First-principles data

When a (10-12)-oriented surface of HgAs2O6 (P-31m) is calculated with band alignment in G0W0 (on r²SCAN's bands), the G0W0 ionization potential is 8.97 eV and the one-shot GW electron affinity at the most stable facet is 5.85 eV.
We ran r2SCAN on HfMgK2O4 (P2/m) and found that its V/N is 13.5 Å³/atom.
When Mo2FeKO8 (C2/c) is calculated with r²SCAN+U, the E_form is -1.98 eV atom⁻¹.
We ran r²SCAN+rVV10 on CdMg4Te5 (P3m1) and found that its V/N is 33.7 Å³/atom.
We ran r2SCAN on HfNbC2 (R-3m) and found that its magnetic moment is 0.00 μB per atom.
When Ti3SiN2 (P63/mmc) is calculated with r2SCAN, the E_form is -1.52 eV atom⁻¹.
As measured, V2Ba3O8 (R-3m) has a volume of 15.88 Å³/atom (diffraction). When palmierite-type V2Ba3O8 is calculated with HSE06, the V/N is 15.9 Å³/atom.
We ran HSE06 on Cd4HgS5 (Cmc21) and found that its calculated E_gap is 1.79 eV.
When a (103)-oriented surface of Pd2Gd4LiSb (I4/mcm) is calculated with r2SCAN, the work function φ is 3.24 eV.
When Ge2Te3 (P-31m) is calculated with r²SCAN+D4, the energy barrier for interlayer sliding is 1.84 meV Å⁻².
We ran RPBE on a (101)-oriented surface of L10 PdMn (P4/mmm) (remark: on (101), nearest to Mn) and found that its RPBE energy barrier for dissociative chemisorption of O2(g) is 0.05 eV.
We ran HSEsol on Cd8Mg7SrTe8Se8 (P1) and found that its bandgap calculated with spin–orbit coupling (SOC) is 1.63 eV, its ρ_calc is 4.76 g cm⁻³ and its energy relative to competing phases is 84 meV atom⁻¹.
We ran r2SCAN on NiGeSb (P21/c) and found that its elastic shear modulus is 58 GPa and its elastic modulus (E) is 147 GPa.
When L10 PtCr is calculated with r2SCAN, the incompressibility is 197 GPa.
When LaS (Fm-3m) is measured, the band gap is 0 eV (a metal, no gap). We ran r²SCAN+rVV10 on rocksalt LaS (Fm-3m) and found that its calculated E_gap is 0.00 eV.
Measurements on Sb2Se3 (Pnma) find a band gap of 1.15 eV. We ran DD-r²SCANH with spin-orbit coupling on orthorhombic Sb2Se3 and found that its calculated E_gap is 1.28 eV.
When a (100)-oriented surface of Zn6Ag6Nd (Immm) is calculated with r2SCAN, the surface energy is 1.11 J/m².
We ran r2SCAN on ReZr7O16 (P1) and found that its E_form is -3.40 eV atom⁻¹.
When Cu24Ta7NbSe32 (P-43m) is calculated with r²SCANh, the V/N is 23.0 Å³/atom.
We ran r2SCAN on a (131)-oriented surface of Ti5HfN6 (C2/m) and found that its surface energy is 1.50 J/m².
When Pb3Te2Br2 (C2/m) is calculated with r²SCAN+rVV10, the incompressibility is 15 GPa.
When L12 InMg3 is calculated with r2SCAN, the ρ_calc is 3.52 g cm⁻³, the energy relative to competing phases is -8 meV atom⁻¹, the atomization energy per atom is 2.00 eV atom⁻¹ and the total DOS at the Fermi energy is 0.37 per eV per atom.
When a (10-10)-oriented surface of Ti3InN2 (P63/mmc) is calculated with r2SCAN (remark: on (10−10), with the saddle 0.02 eV below the gas), the kinetic barrier to dissociative adsorption of NH3 gas with the r2SCAN meta-GGA is 0.00 eV.
When B20 AlPt (P213) is calculated with LDA, the elastic shear modulus is 83 GPa and the elastic modulus (E) is 221 GPa.